How well do first-principles methods describe Er3Si3O10F (P21/c)?

Volume. Experiment gives 12.17 Å³/atom (diffraction). Calculations give 12.05 Å³/atom with r2SCAN.